{"formula": "barium disilicide (BaSi2)", "sg": "P4_332, No. 212", "xc": "PET-OMat-S (machine-learned potential)", "bulk modulus [GPa]": 51, "lab value": "BaSi2 (Pnma): bulk modulus = 27.94 GPa (powder, high-pressure X-ray diffraction)"}